HfSi2GeO8 in P-1, #2, under 12 GPa / LAK / mean atomic volume 9.0 Å³ per atom
potassium indium tin oxide (KInSn2O6) in P4/mmm, #123 / MACE-MPA-0 (machine-learned potential) / mean atomic volume 13.5 Å³ per atom
Pb3SiS8 in R-3m, #166 / PET-MAD-S 1.6 (machine-learned potential) / mean atomic volume 24.6 Å³ per atom
L11 PtCo in R-3m, #166 / MACE-MPA-0 (machine-learned potential) / mean atomic volume 13.7 Å³ per atom [experiment: PtCo (P4/mmm): volume = 13.34 Å³/atom (diffraction)]
zinc-blende indium monophosphide in F-43m, #216, (001) in-plane biaxial strain of -2% / GFN1-xTB (tight binding) / mean atomic volume 26.2 Å³ per atom [experiment: unstrained InP (F-43m): volume = 25.27 Å³/atom (diffraction)]
vanadium tin sulfide (VSnS4) in Cmmm, #65 / PBEsol / mean atomic volume 20.2 Å³ per atom
Ti2CN in P4/mmm, #123, (001) in-plane biaxial strain of +3% / PBEsol / mean atomic volume 10.0 Å³ per atom
intermetallic NiAu in C2/m, #12, (100) in-plane biaxial strain of -3% / PBEsol / mean atomic volume 13.3 Å³ per atom
ScTaO4 (scandium orthotantalate) in Cmc2_1, #36, (001) in-plane biaxial strain of +2% / PBEsol / mean atomic volume 13.0 Å³ per atom
NbAs (niobium monoarsenide) in I4_1md, #109, (100) in-plane biaxial strain of +3% / PET-OMat-S (machine-learned potential) / mean atomic volume 18.4 Å³ per atom [experiment: unstrained NbAs (I41md): volume = 17.39 Å³/atom (diffraction)]
barium zirconium titanium oxide (Ba2ZrTiO6) in P4/mmm, #123, -1% uniaxial deformation along [110] / rigid-ion Morse (force field) / mean atomic volume 13.8 Å³ per atom
α-gallium mononitride, (0001) in-plane biaxial strain of +2% / GFN1-xTB (tight binding) / mean atomic volume 13.4 Å³ per atom [experiment: unstrained GaN (P63mc): volume = 11.52 Å³/atom (diffraction)]